With PET-OMAD-S (machine-learned potential), we obtain for half-Heusler MgNiSb (remark: without LO-TO splitting) a highest phonon wavenumber at q = 0 (without LO–TO splitting) of 260 cm⁻¹.
With PBEsol+D3(BJ), we obtain for beta-Mg2Si (-2.25% biaxial strain parallel to (001), zero out-of-plane strain) (remark: without LO-TO splitting) a highest phonon wavenumber at q = 0 (without LO–TO splitting) of 324 cm⁻¹. In experiments on unstrained Mg2Si (Fm-3m), the highest zone-centre phonon is 266.9 cm⁻¹ (300 K, infrared-active TO mode).